Formula; Symmetry; Case; Theory; Result; measured
BaRu₂Al₉; P6/mmm; -; r2SCAN; "current spin polarisation (positive for majority spin) 0.00 %; minimum directional plasma frequency 3.07 eV; largest principal plasma frequency 4.56 eV; ρλ product 20.1 10⁻¹⁶ Ω m²; resistivity–mean free path product along the most favorable axis 13.5 10⁻¹⁶ Ω m²; resistivity scaling figure of merit ρ0 × λ (worst axis) 26.7 10⁻¹⁶ Ω m²"; -
rhombohedral perovskite LaCoO₃; -; treated as non-magnetic; r2SCAN; theoretical VBM–CBM gap 0.5 eV; LaCoO3 (R-3c): band gap 0.3 eV (at an unstated temperature, by optical conductivity)